Volume: calculated and measured

9R-BaRuO3 (R-3m): calculated: r2SCAN meta-GGA 13.81 Å³/atom; DFT-LDA 13.03 Å³/atom; PBE0 13.92 Å³/atom | expt.: 13.78 Å³/atom (diffraction)
YAg (Pm-3m): calculated: r2SCAN meta-GGA 23.82 Å³/atom; PBE0 24.19 Å³/atom; DFT (PBE) 24.2 Å³/atom | expt.: 23.70 Å³/atom (diffraction); 23.52 Å³/atom (diffraction)
SrCl2·6H2O (P321): calculated: r²SCAN+rVV10 10.28 Å³/atom | expt.: 10.78 Å³/atom (diffraction)
CrTi2O5 (C2/c): calculated: r2SCAN meta-GGA 10.37 Å³/atom; HSE06 hybrid DFT 10.42 Å³/atom | expt.: 10.37 Å³/atom (diffraction)
C5H12BaCl2O11P2 (C2/m): calculated: r²SCAN+rVV10 11.2 Å³/atom | expt.: 11.50 Å³/atom (120 K, diffraction)
NpMn2 (Fd-3m): calculated: r2SCAN meta-GGA 17.24 Å³/atom | expt.: 15.75 Å³/atom (diffraction)
Rb2MnTe2 (Ibam): calculated: PET-OMat-S (machine-learned potential) 41 Å³/atom; DFT (PBE) 40.72 Å³/atom; r2SCAN meta-GGA 39.92 Å³/atom | expt.: 39.08 Å³/atom (diffraction)
Ag10Si4O13 (P-1): calculated: r²SCAN+D4 13.38 Å³/atom; r2SCAN meta-GGA 13.61 Å³/atom | expt.: 13.58 Å³/atom (diffraction)
monoclinic ZnWO4: calculated: r2SCAN meta-GGA 10.96 Å³/atom; LAK 11.23 Å³/atom; DFT (PBEsol) 10.97 Å³/atom | expt.: 11.07 Å³/atom (293 K, diffraction); 11.03 Å³/atom (diffraction)
C14H14N4 (P-1): calculated: r²SCAN+rVV10 8.99 Å³/atom | expt.: 9.45 Å³/atom (110 K, diffraction)
Tl2Nb3Br9 (C2/m): calculated: HSEsol 29.13 Å³/atom; r²SCAN+rVV10 28.64 Å³/atom | expt.: 28.82 Å³/atom (diffraction)
Ho3Pd4Ge4 (Immm): calculated: DFT (PBE) 18.79 Å³/atom; r2SCAN meta-GGA 18.39 Å³/atom | expt.: 17.97 Å³/atom (diffraction)
Ba2Zn7F18 (P-1): calculated: r2SCAN meta-GGA 12.63 Å³/atom | expt.: 12.68 Å³/atom (diffraction)
Na3NpO4 (Fmmm): calculated: r2SCAN meta-GGA 13.2 Å³/atom; DFT (PBEsol) 13.12 Å³/atom; DFT (PBE) 13.67 Å³/atom | expt.: 13.41 Å³/atom (298 K, diffraction)
Heusler LuNi2Sn (Fm-3m): calculated: r2SCAN meta-GGA 15.94 Å³/atom; DFT (PBE) 16.46 Å³/atom; DFT-LDA 15.12 Å³/atom | expt.: 15.97 Å³/atom (diffraction)
C32H30Si2 (P-1): calculated: r²SCAN+rVV10 9.72 Å³/atom | expt.: 10.18 Å³/atom (145 K, diffraction)